Computed values

Calculations on CrPbO4 (Cmmm) with MACE-MPA-0 (machine-learned potential) (remark: without LO-TO splitting) yield an ω_max(Γ) of 618 cm⁻¹. In the lab, CrPbO4 (P21/c) shows a highest zone-centre phonon of 879 cm⁻¹ (295 K, Raman scattering).
With PET-OMat-S (machine-learned potential), we obtain for GaNbC2 (P6_3mc) a softest optical mode frequency at q = 0 (negative if unstable) of 80.61 cm⁻¹.
With DFT-r2SCAN, we obtain for B1 KI a mass density of 3.116 g/cm³, a mean NN distance of 3.536 Å, a length of lattice vector a of 7.073 Å and a K-site bond length averaged over the 6 nearest neighbours of 3.536 Å. In experiments on KI (Fm-3m), the density is 3.1 g/cm³ and a = 7.05 Å (298 K).
Calculations on VW4Si10 (I4/mmm) (+2% biaxial strain in the (100) plane) with DFT-PBE yield a volume per atom of 13.9 Å^3/atom.
Calculations on NbV2W3 (Cmmm) with SevenNet-l3i5 (machine-learned potential) yield a softest optical mode frequency at q = 0 (negative if unstable) of 44.97 cm⁻¹.
Calculations on SnSi4Ge5 (I-4m2) with DFT-r2SCAN yield a formation energy from the elements of 0.05 eV atom⁻¹.
With DFT-PBEsol, we obtain for TiO2 (P4_2/nmc) (at 8 GPa) a volume per atom of 9.2 Å^3/atom. In experiments on TiO2 (P42/mnm) at ambient pressure, the volume is 10.41 Å³/atom (diffraction).
With PBE+D3(BJ), we obtain for W4Se7S (Cm) a shortest Se nearest-neighbour distance of 2.531 Å and a longest Se–X distance (X = first-shell neighbor) of 2.543 Å.
Calculations on Fe3CoPdNi (Amm2) (+1.5% uniaxial strain along [001]) with MACE-MPA-0 (machine-learned potential) yield an E(ε) − E(0) of 0.662 meV atom⁻¹ and a stress along the uniaxial loading direction (positive for tension) of 1.174 GPa.
With DFT-HSE06, we obtain for Cd2Hg3ZnTe6 (P3m1) (P3m1 order with 40% unlike pairs) (remark: doubtful: it includes the strain energy of another functional's geometry) an energy relative to the P3m1 ordering with 20% unlike pairs of 1.127 meV atom⁻¹.
With DFT-PBEsol, we obtain for InGaAlN3 (P3m1) a conduction-band effective mass of 0.15 m0.
Calculations on Al3P2As (Imm2) (-1% uniaxial strain along [001]) with PET-OMAD-S (machine-learned potential) yield an E(ε) − E(0) of 0.474 meV atom⁻¹ and a stress along the uniaxial loading direction (positive for tension) of -0.703 GPa.